{"formula": "TaNi2", "sg": "Fd-3m", "xc": "DFT (r2SCAN)", "magnetic moment [Bohr magnetons per atom]": 0.37}
{"formula": "Bi2SeS2", "sg": "R3m", "xc": "r2SCAN+D4", "enthalpy of formation [eV/atom]": -0.43}
{"formula": "μ-Mo6Co7", "measured": "volume 12.90 Å³/atom (diffraction)", "xc": "DFT-PBE", "cell volume per atom [Å3/atom]": 12.7}
{"formula": "Ca3InN3", "sg": "P63/m", "xc": "DFT (r2SCAN)", "D_calc [g/cm^3]": 3.82, "cohesive energy [eV/atom]": 4.02}
{"formula": "Os2SbAsTe2", "sg": "P-1", "xc": "DFT (r2SCAN)", "magnetic moment [Bohr magnetons per atom]": 0.00}
{"formula": "sodium aluminum hexafluoride", "sg": "Fm-3m", "xc": "DFT (r2SCAN)", "magnetic moment [Bohr magnetons per atom]": 0.00}
{"formula": "ordered Mg1.5Zn1.5N2", "sg": "R32", "xc": "hybrid DFT (HSE06)", "enthalpy of formation [eV/atom]": -0.33}
{"formula": "ZrNb3", "sg": "Cmmm", "xc": "DFT (r2SCAN)", "cell volume per atom [Å3/atom]": 19.2}